At the GFN1-xTB (tight binding) level, wurtzite gallium(III) phosphide (biaxial ε∥ = +1%, (101̄0) plane) shows a volume of 22.8 Å^3/atom. As measured, unstrained GaP (F-43m) has a volume of 20.24 Å³/atom (diffraction).
According to PBE, HfTaC₂ (P4/mmm, No. 123) has a volume of 11.7 Å^3/atom.
At the LDA level, Sb₂WO₆ (Aea2, No. 41) (biaxially strained by -3% in the (001) plane, cell otherwise fixed) (remark: doubtful) shows a strain energy Es of 19.94 meV atom⁻¹.
According to HSE06@PBE, silicon dioxide (Pna2₁, No. 33) (uniaxial [001] strain of +0.8%) has a calculated band-gap energy of 7.52 eV. In experiments on unstrained SiO2 (amorphous), the band gap is 8.9 eV (approximate).
According to PBEsol, Fe₆GaSn (P6̄m2, No. 187) (spin-polarized, FM) has a volume of 12.4 Å^3/atom.
At the PBEsol level, SrPbBiTaO6 (Amm2) (Amm2 order with 0% unlike pairs) shows a ρ of 7.837 g/cm3, a mean nearest-neighbor separation of 2.076 Å, a lattice parameter along the a axis of 16.23 Å, a lattice constant b of 6.259 Å and a length of lattice vector c of 6.512 Å.
According to PBEsol, Cd₂WMoO₈ (P2, No. 3) (uniaxial [001] strain of -1.2%) has a first-shell Mo bond distance (max.) of 1.900 Å and an average strain perpendicular to the loading direction of 0.455 %.
According to MACE-MPA-0+D3(BJ) (machine-learned potential), Cd₂SSe (Cm, No. 8) (biaxial ε∥ = -1%, (100) plane) has a volume of 26.9 Å^3/atom.
At the SCAN level, TlInBi₂ (P4/mmm, No. 123) shows a N(E) within ~0.2 eV of EF of 0.492 states/eV per atom.
According to PBE, SrAl₂TiO₆ (R32, No. 155) has a CBM effective mass of 1.35 mₑ.
According to LAK, Hf₆C₅ (C2/m, No. 12) has a calculated band-gap energy of 0.00 eV.
At the GLLB-SC level, MgPbF₄ (Pmn2₁, No. 31) (remark: doubtful) shows a direction-averaged hole mass mh (harmonic mean) of 2.181 mₑ.
At the GFN1-xTB (tight binding) level, Ti (Fm-3m) shows an energy with respect to the hexagonal close-packed structure of -11.71 meV atom⁻¹.
According to SevenNet-0 (machine-learned potential), GeBiSbSe4 (I-4m2) has a volume of 27.7 Å^3/atom.
At the PET-MAD-S 1.6 (machine-learned potential) level, Hf₂Mo₂CN₃ (P6̄m2, No. 187) (uniaxial [112̄0] strain of +3%) shows a strain energy Es of 11.24 meV atom⁻¹ and a σ (uniaxial, tension positive) of 10.69 GPa.
According to r2SCAN, orthorhombic La-123 (under 7.5 GPa) has a first-shell O bond distance (max.) of 1.951 Å and a volumetric change of -5.199 %.